zinc-blende ZnSe (space group F-43m)
functional: HSEsol
calculated smallest direct gap: 2.383 eV
expt.: band gap = 2.82 eV

GaAl3N4 (space group I-42m)
functional: HSE06@PBE
calculated smallest direct gap: 4.671 eV
expt.: Al0.75Ga0.25N (alloy, wurtzite, P63mc): band gap = 5.25 eV (film, 300 K, deep-UV photoluminescence)

rock-salt BaS (space group Fm-3m), at 3 GPa
functional: PBE
calculated smallest direct gap: 2.123 eV
expt.: BaS (NaCl structure, Fm-3m) at ambient pressure: smallest direct gap = 3.94 eV (2 K, at X)

SiGe (space group Pmma), biaxially strained by -1% in the (001) plane
functional: GW (G0W0@PBE)
calculated smallest direct gap: 1.105 eV